Simulation summary

[WC] HfZrO4 [P21], (001) surface, 15.6 Å film: electron affinity χ = 0.85 eV
[GGA-PBE] w-AlN, (10-10) face, film thickness 13.6 Å: electron affinity χ = 2.95 eV [experimental value: AlN (wurtzite, P63mc): electron affinity = 1.9 eV (298 K)]
[GGA-PBEsol] GeSi3 [R3m], (11-20) surface, 7.8 Å film, hydrogen-capped: electron affinity χ = 3.56 eV
[DFT-LDA] BN, point defect S_N in a sheet, 1 of 16 replaced (remark: doubtful): electron affinity χ = 2.92 eV
[GGA-PBE] In2GaAlN4 [P3m1], (11-20) surface, 5.1 Å film: electron affinity χ = 4.57 eV
[r2SCAN+D3(BJ)] ordered GaS0.5Se0.5, two-dimensional crystal (remark: doubtful): electron affinity χ = 3.72 eV
[r2SCAN+D3(BJ)] MgSn3O4 [#107], two-dimensional crystal, number of layers: 1 (remark: doubtful): electron affinity χ = 2.71 eV
[GGA-PBEsol] ordered PbS0.5Se0.5 [#166], (11-20) face, film thickness 8.5 Å: electron affinity χ = 3.52 eV
[GGA-PBEsol] Cu2O [#224], (111) face, film thickness 7.4 Å: electron affinity χ = 4.29 eV [experimental value: Cu2O (cuprite, Pn-3m): electron affinity = 3.1 eV (300 K, approximate value)]
[DFT-LDA] InGaS2 [R3m], sheet, 2 layers (remark: doubtful): electron affinity χ = 5.07 eV
[r2SCAN+D3(BJ)] WSSe [#156], two-dimensional crystal, 4-layer-thick film (remark: doubtful): electron affinity χ = 3.42 eV
[GGA-PBE] AlPO4 [#4], (001) face, film thickness 13.5 Å: electron affinity χ = 3.30 eV
[GGA-PBE] ordered In0.25Ga0.25Al0.5N [#156], (11-20) face, film thickness 8.1 Å: electron affinity χ = 4.09 eV
[GGA-PBE] Si3C2Ge [Imm2], (100) surface, 9.6 Å film: electron affinity χ = 4.64 eV
[revTPSS] PbTe [#194], (010) face, film thickness 7.7 Å: electron affinity χ = 4.12 eV [experimental value: PbTe (cubic, Fm-3m): electron affinity = 4.6 eV (298 K)]
[r2SCAN+rVV10] 2H-WS2, two-dimensional crystal, 3-layer-thick film: electron affinity χ = 4.02 eV [experimental value: WS2 (R3m): electron affinity = 3.62 eV (film, 1 layer, inverse photoemission with UPS)]